Computed values

formula & space group & theory & volume per atom [Å3/atom] & experiment \\
\hline
monoclinic B$_{32}$Mg$_8$Os$_3$Ru$_5$ & No. 6 & r2SCAN+rVV10 & 9.3 & - \\
RbAlF4 & P4/mbm & DFT (r2SCAN) & 13.7 & volume = 13.75 Å³/atom (diffraction) \\
triclinic As$_6$Ca$_3$Fe$_5$Ga & No. 1 & DFT (r2SCAN) & 19.1 & - \\
NaBr2Cl & Pnma & r2SCAN+rVV10 & 28.3 & - \\
orthorhombic N$_8$W$_2$Zr$_3$ & No. 64 & DFT (r2SCAN) & 13.4 & - \\
Ge3Te2Se & Cm & r2SCAN+rVV10 & 25.7 & - \\
orthorhombic AlGe$_3$Sb & No. 62 & HSE06+D3 & 24.5 & - \\
Co$_{16}$Si$_7$Ta$_6$ G phase & - & DFT (r2SCAN) & 11.9 & - \\
cubic Co$_4$Hf$_4$Sb$_3$Sn & No. 215 & DFT (r2SCAN) & 18.4 & - \\
cubic CaHg$_3$O$_{12}$Ti$_4$ & No. 204 & DFT (r2SCAN) & 11.3 & - \\
In3Se4 & C2/m & r2SCAN+rVV10 & 25.1 & - \\
Pd8O4BrCl7 & Pmm2 & DFT (r2SCAN) & 20.1 & - \\
triclinic B$_4$Cu$_4$Se$_7$Te & No. 1 & hybrid DFT (HSE06) & 17.6 & - \\
hexagonal AlGa$_2$P$_3$ & No. 186 & DFT (r2SCAN) & 20.4 & - \\
orthorhombic CuInS$_2$ & No. 26 & DFT (r2SCAN) & 21.2 & CuInS2 (I-42d): volume = 21.20 Å³/atom (diffraction) \\
TiTaSbO6 & C2 & DFT (r2SCAN) & 12.3 & - \\